First-principles data

Ge2O3H2 [R-3] was studied in rev-vdW-DF2, where its electron effective mass m* equals 1.06 m_0.
L12 Pd<sub>3</sub>Fe (+2.4% isotropic strain within the (110) plane) was studied in MEAM (force field), where its energy difference ΔE with respect to the unstrained lattice equals 11.87 meV atom⁻¹ and its direction-averaged in-plane stress σ<sub>ip</sub> (positive for tension) equals 5.487 GPa.
Within PBE+D3(BJ), TaWMo2S8 [Imm2] (+2.4% biaxial strain in the (010) plane) is found to have a computed energy band gap of 0.0 eV.
RuTiSr<sub>2</sub>O<sub>6</sub> [I4/m, tetragonal] (+1.6% isotropic strain within the (001) plane) was studied in PBEsol (remark: doubtful: the run may have ended in a false, metastable or unconverged electronic or spin state), where its distance from strontium to the closest atom in its first coordination shell equals 2.758 Å and its largest Sr–ligand distance in the first coordination shell equals 2.795 Å.
TaPb<sub>2</sub>ScO<sub>6</sub> [Pmm2, orthorhombic] was studied in mBJ, where its electron effective mass m* equals 0.39 m_0.
ordered Ba<sub>0.5</sub>Ca<sub>0.5</sub>FCl [R3m, rhombohedral] was studied in SevenNet-l3i5 (machine-learned potential), where its G<sub>H</sub> equals 10.74 GPa, its Young's modulus (Voigt–Reuss–Hill average) equals 29.08 GPa, its C11 equals 54.07 GPa, its C12 equals 35.69 GPa, its C13 equals 18.32 GPa and its C33 equals 50.12 GPa.
Within PBE, spherocobaltite (CoCO<sub>3</sub>) (+1.5% [0001] uniaxial strain) is found to have a mean atomic volume of 10 Å3/atom. In the lab, unstrained CoCO3 (R-3c) shows a volume of 9.39 Å³/atom (diffraction).
Co5Cu3 [Fmm2] (-1% biaxial strain in the (010) plane) was studied in PBEsol, where its DOS within ~0.2 eV of E<sub>F</sub> equals 0.967 states/eV per atom, its spin polarization near the Fermi level equals -66.93 %, its maximum local spin moment equals 1.575 μB and its direction-averaged in-plane stress σ<sub>ip</sub> (positive for tension) equals -4.335 GPa.
GaBi<sub>2</sub>ScO<sub>6</sub> [R-3, rhombohedral] (-3% isotropic strain within the (0001) plane) was studied in PBEsol, where its directionally averaged hole effective mass (harmonic mean) equals 1.631 m_0, its energy difference ΔE with respect to the unstrained lattice equals 24.44 meV atom⁻¹ and its direction-averaged in-plane stress σ<sub>ip</sub> (positive for tension) equals -10.56 GPa.
Within GLLB-SC, t-HfO<sub>2</sub> is found to have an electron effective mass m* of 1.01 m_0.
Ru<sub>5</sub>PdGeSi<sub>5</sub> [P4mm, tetragonal] was studied in PBE, where its DOS within ~0.4 eV of E<sub>F</sub> equals 0.556 states/eV per atom.
ordered InSe<sub>0.75</sub>S<sub>0.25</sub> [Pm, monoclinic] was studied in PBE+D3(BJ), where its formation enthalpy equals -0.5 eV/atom.
Within TPSS, wurtzite InSb (+1% isotropic strain within the (0001) plane) is found to have an energy difference ΔE with respect to the unstrained lattice of 1.633 meV atom⁻¹ and a direction-averaged in-plane stress σ<sub>ip</sub> (positive for tension) of 0.800 GPa.
ordered Cd<sub>0.75</sub>Hg<sub>0.25</sub>Te<sub>0.5</sub>Se<sub>0.5</sub> [Pm, monoclinic] was studied in PET-OMAD-S (machine-learned potential), where its G<sub>H</sub> equals 12.96 GPa and its Young's modulus (Voigt–Reuss–Hill average) equals 35.47 GPa.
Within PET-OMat-S (machine-learned potential), InBSb2 [R3m] is found to have a G<sub>H</sub> of 15.27 GPa, a Young's modulus (Voigt–Reuss–Hill average) of 41.31 GPa, a C11 of 59.50 GPa, a C12 of 26.61 GPa, a C13 of 51.48 GPa and a C33 of 95.86 GPa.
MgSiO<sub>3</sub> [Cm, monoclinic] was studied in PBEsol, where its distance from magnesium to the closest atom in its first coordination shell equals 1.824 Å and its largest Mg–ligand distance in the first coordination shell equals 2.317 Å.